Computed values

SevenNet-0 (machine-learned potential) run on ScAg3As2O8 (space group C2/m), pressure: 4 GPa (remark: without LO-TO splitting) finished: maximum zone-center phonon frequency (no LO-TO splitting) = 824 cm^-1
PBEsol run on Ta2Ge (tantalum germanide) (space group I4/mcm) finished: bulk modulus = 216 GPa
PBEsol run on LiInSSe (space group I212121), +1.5% uniaxial deformation along [100] finished: elastic strain energy = 0.371 meV/atom, longitudinal stress in uniaxial tension (+) or compression (−) = 0.336 GPa
PBEsol run on Pt4NbV3 intermetallic (space group I4/mmm), at the lattice parameters of Co4NbV3 finished: wavenumber of the lowest-lying optical phonon at the Brillouin zone centre (negative if imaginary) = 127.8 cm^-1
r²SCAN run on La2Ru2Zn intermetallic (space group Immm) finished: density ρ = 8.472 g cm⁻³, mean NN distance = 2.735 Å, a-axis length = 4.228 Å, lattice constant b = 5.987 Å, unit-cell edge length c = 8.444 Å, mean Ru-site bond distance (CN = 10) = 2.946 Å
r2SCAN+SOC run on Si3C (space group Imm2) finished: cell volume per atom = 15 Å³/atom
r²SCAN run on CuIn4AlTe8 (space group P-42m) finished: wavenumber of the lowest-lying optical phonon at the Brillouin zone centre (negative if imaginary) = 36.43 cm^-1
PBEsol run on Ba2SH2 (space group I4/mmm) finished: harmonic mean of the directional hole effective masses = 1.443 m0, Voigt–Reuss–Hill shear modulus = 18.20 GPa, E_Hill = 47.57 GPa, elastic constant C11 = 84.97 GPa, elastic constant C12 = 15.07 GPa
MACE-MPA-0 (machine-learned potential) run on Hf2Nb2CN2 (space group Imm2) (remark: without LO-TO splitting) finished: maximum zone-center phonon frequency (no LO-TO splitting) = 562 cm^-1
HSE06 run on Nb4Cu3 (space group P6/mmm) (remark: doubtful: it includes the strain energy of another functional's geometry) finished: E_f = 0.1 eV/atom
rMGGAC run on ordered Al0.5Ga0.5N (space group R3m), (0001)-plane biaxial strain: +1.6% (remark: doubtful: the run may have ended in a false, metastable or unconverged electronic or spin state) finished: calculated direct gap E_g,dir = 3.294 eV
LDA (VWN) run on Rh7Sn intermetallic (space group Fm-3m) (remark: doubtful) finished: density of states within about 0.2 eV of the Fermi energy = 0.994 states/eV per atom
HSE06 run on LaYCuGe (space group Amm2) finished: cell volume per atom = 25 Å³/atom
HSE06 run on Sb2Al3P5 (space group I-4m2), pressure: 3 GPa (remark: without LO-TO splitting) finished: maximum zone-center phonon frequency (no LO-TO splitting) = 480 cm^-1
PBEsol run on CaPd2PSi (space group I4mm) finished: wavenumber of the lowest-lying optical phonon at the Brillouin zone centre (negative if imaginary) = 97.25 cm^-1, phonon-limited in-plane resistivity ρ_ab at 300 K = 35.69 μΩ cm, 300 K lattice-scattering resistivity along c = 15.32 μΩ cm, electron-phonon interaction constant lambda = 0.431, electron mean free path (EMFP) at 300 K = 6.898 nm
HSE06 run on Pb4Sb2O (space group I4/mmm) finished: E_f = -0.2 eV/atom
r²SCAN run on MoPt3Cu2 intermetallic (space group P4/mmm) finished: a-axis length = 2.765 Å, unit-cell edge length c = 11.00 Å, density ρ = 15.97 g cm⁻³, mean NN distance = 2.660 Å
optB88-vdW run on MnZnGe (space group P4/nmm) (remark: not the ground state) finished: density of states within about 0.2 eV of the Fermi energy = 0.615 states/eV per atom, spin polarisation near the Fermi level = -31.23 %, maximum spin magnetic moment on a single atom = 2.299 μ_B
r²SCAN run on Sr2CdPbTe4 (strontium cadmium lead telluride) (space group P2/m) finished: m_e* = 0.29 m0
vdW-DF3-opt2 run on Zr3C2 (space group P-3m1) finished: bulk modulus = 148 GPa
r²SCAN run on CsRbGe2F6 (space group Pm) finished: wavenumber of the lowest-lying optical phonon at the Brillouin zone centre (negative if imaginary) = 39.61 cm^-1
r²SCAN run on BiCuO4 (space group Cmmm), -1% biaxial strain in the (001) plane finished: wavenumber of the lowest-lying optical phonon at the Brillouin zone centre (negative if imaginary) = 117.8 cm^-1
PET-OMAD-S (machine-learned potential) run on W4SiC2P (space group P-6m2) (remark: without LO-TO splitting) finished: maximum zone-center phonon frequency (no LO-TO splitting) = 620 cm^-1
MS2 run on CoRhSi4 (cobalt rhodium silicide) (space group I422) finished: density of states within about 0.4 eV of the Fermi energy = 0.327 states/eV per atom
PET-OMat-S (machine-learned potential) run on LiSrP (lithium strontium phosphide) (space group P4/nmm) finished: cell volume per atom = 22 Å³/atom
LDA run on Sn2PtTe6 (tin platinum telluride) (space group P-3m1) (remark: doubtful) finished: density of states within about 0.2 eV of the Fermi energy = 0.580 states/eV per atom
r2SCAN+rVV10+SOC run on Be2CdPbSe4 (beryllium cadmium lead selenide) (space group I-4) finished: E_f = -0.6 eV/atom
PBEsol run on CrB-type yttrium monosilicide (space group Cmcm) finished: density of states within about 0.2 eV of the Fermi energy = 0.532 states/eV per atom, average Fermi velocity = 4.216 10⁵ m/s, unscreened plasma energy averaged over polarisation directions = 3.719 eV, direction-averaged ρλ = 17.09 10⁻¹⁶ Ω m²
HSE06 run on hexagonal zinc selenide finished: calculated band gap = 2.5 eV [experimental value: band gap 2.79 eV (single crystal, 295 K, photoconductivity maximum)]
r²SCAN run on CuO (cupric oxide) (space group P42/mmc), ε = -2.4% along [100], all other strain components zero finished: mean NN distance = 1.916 Å, min. Cu–1NN distance = 1.911 Å, longest Cu–neighbour distance in the first coordination sphere = 1.928 Å
B3PW91 run on BaPdO3 (barium palladium oxide) (space group P6322), at the lattice parameters of CaPdO3 finished: calculated band gap = 3.7 eV
HSE06 run on Nb2CoSi2 (niobium cobalt silicide) (space group Immm) finished: cell volume per atom = 14 Å³/atom